| formula | symmetry | system | theory | volume [Å³ per atom] | experimental value |
|---|---|---|---|---|---|
| RuCu₅Al | R3m | - | HSE06 | 13 | - |
| InBi (indium monobismuthide) | P4/nmm | uniaxially strained by +1% along [110] | PBEsol | 29 | unstrained InBi (P4/nmm): volume 29.88 Å³/atom (diffraction) |
| Nb₃TiSi₂Sn₂ | P3̄m1 | P3̄m1 configuration, 5% heteroatomic pairs | PBEsol | 19 | - |
| Ni₇Co | R3̄m | - | BEEF-vdW | 11 | - |
| NpSi₂ (neptunium disilicide) | C2/c | ε_biax = +4.5% in the (001) plane | PBEsol | 19 | - |
| Ag₂CuGa₂ | I4mm | - | vdW-DF3-opt1 | 16 | - |
| Fe₃In₂B₂ | Cmmm | ferromagnetic order | PBEsol | 12 | - |
| TaNb10 | C2/m | at 5 GPa | PBEsol | 17 | - |